ordered Sc0.5Ga0.5N (R-3m), substitutional carbon impurity at the nitrogen site, 1 out of 14 | DFT-PBEsol (remark: doubtful) | total magnetic moment per cell 0.379 Bohr magnetons | largest on-site spin moment 0.048 Bohr magnetons
MnPd4Zn (P21/m), (010) facet, 6.2 Å thick film | DFT-r2SCAN (remark: not the ground state) | workfunction 4.6 eV
Pt3Pd2 (C2/m), (100) facet, 12.0 Å thick film | WC (remark: doubtful: it includes the strain energy of another functional's geometry) | surface formation energy 1.9 J/m²
KLiIBr (Cm) | DFT-PBEsol | theoretical density 3.478 g/cm3 | average distance from each atom to its closest neighbor 2.997 angstrom | average distance from K to its 6 nearest neighbors 3.317 angstrom
FeCoNi (Imm2), (010) facet, 5.3 Å thick film | DFT-PBEsol | density of states within about 0.2 eV of the Fermi energy 1.241 states/eV per atom | spin polarization near the Fermi level -69.05 % | largest on-site spin moment 2.818 Bohr magnetons
VTaC2 (P4/mmm), (110) surface, 8.6 Å film | r2SCAN+SOC | surface formation energy 1.5 J/m²
TaVO5 (Pnma) | DFT-r2SCAN | formation energy per atom -2.9 eV/atom
K2PtC2 (P-3m1), (11-20) facet, 7.6 Å thick film | DFT (LDA) (remark: doubtful: it includes the strain energy of another functional's geometry) | surface formation energy 0.5 J/m²
InGaAl2N4 (P-42m), Ge substituting for Ga, under +1% of biaxial strain in the (001) plane, 1 in 4 | PET-OMat-S (machine-learned potential) | substitutional energy 1.1 eV
KBi2 (Fd-3m) | vdW-DF-cx (remark: doubtful: the k-mesh, or the interpolation on it, may be too coarse) | density of states within about 0.4 eV of the Fermi energy 0.331 states/eV per atom
TaSnSe4 (P2/m), two-dimensional (2D) nanosheet, N = 2 layers | optB88-vdW | workfunction 5.6 eV
NaLi6Sc (R-3m) | PET-OMat-S (machine-learned potential) | incompressibility 15 GPa
LiY3S3TeSe (P-6) | SCAN | volume per atom 36 Å³/atom
PtGa4 (Ccce) | DFT-r2SCAN | calculated energy gap 0.0 eV
PbSeO3 (P21/m) | rVV10 | volume per atom 16 Å³/atom [lab value: volume 16.00 Å³/atom (diffraction)]
ZnCdGe2P4 (I-4) | DFT-PBE | volume per atom 22 Å³/atom
InGa3AlAs5 (Cm), neutral aluminum-on-gallium antisite defect (site 2 of 3), 30-atom simulation cell, with respect to the elemental phases | DFT-r2SCAN (remark: doubtful: it includes the strain energy of another functional's geometry) | ΔE_f -0.3 eV
Ga2Se3, (010) film, about 12 Å thick, with Te for the outermost Se | HSE06@PBE | ionisation energy 5.6 eV
InAlO3 (R32), neutral aluminum-on-indium antisite defect, 40-atom simulation cell, with respect to the elemental phases | DFT-PBEsol (remark: doubtful: it includes the strain energy of another functional's geometry) | ΔE_f -3.0 eV
Bi3GaBr3 (Pm-3m) | PET-OMAD-S (machine-learned potential) | formation energy per atom -0.2 eV/atom
TiGeO4 (Cmmm), (010) facet, 16.1 Å thick film | vdW-DF-cx (remark: doubtful: it includes the strain energy of another functional's geometry) | surface formation energy 1.3 J/m²
copper chromium diselenide (CuCrSe2) (R3m), (11-20) facet, 7.4 Å thick film | DFT-PBEsol | average distance from each atom to its closest neighbor 2.368 angstrom | film thickness measured between the outermost atomic centers 5.937 angstrom | shortest interatomic distance d_min 2.307 angstrom
ordered Ge0.375Si0.625 (P1) | RPBE | calculated widest band gap in the vicinity of the Fermi level 0.724 eV | calculated ε(lowest unoccupied) − ε(highest occupied) 0.724 eV
NbMoCN (P3m1), (11-20) surface, 8.8 Å film | DFT-PBE | surface formation energy 2.3 J/m²
ε-TiH2 (I4/mmm), (101) surface, 5.1 Å film | DFT-PBE | film thickness measured between the outermost atomic centers 4.259 angstrom | shortest interatomic distance d_min 1.916 angstrom
NaLi3Nb4O12 (R3) | rSCAN (remark: doubtful) | hole effective mass m_h* harmonically averaged over directions 2.773 m_e
InGaAsSb (R3m), (11-20) surface, 8.6 Å film | DFT-PBEsol | average distance from each atom to its closest neighbor 2.564 angstrom | film thickness measured between the outermost atomic centers 7.658 angstrom | shortest interatomic distance d_min 2.464 angstrom
HfMoN2 (P-6m2), (11-20) facet, 5.4 Å thick film | PW91 | workfunction 3.2 eV
wurtzite ZnTe (P63mc), (10-10) surface, 3.8 Å film | DFT-PBE | CBM depth below vacuum 3.3 eV [lab value: ZnTe (zincblende, F-43m): electron affinity 3.53 eV]
MnFe2CoNi2 (P2/m), (001) surface, 12.2 Å film | DFT-PBE | surface formation energy 1.8 J/m²
2H-barium manganite (P63/mmc) | LDA+U (remark: not the ground state) | volume per atom 13 Å³/atom [lab value: volume 13.54 Å³/atom (diffraction)]
CdHgBeTe3 (P3m1), (11-20) facet, 4.5 Å thick film | HSE06@PBE | calculated energy gap 2.6 eV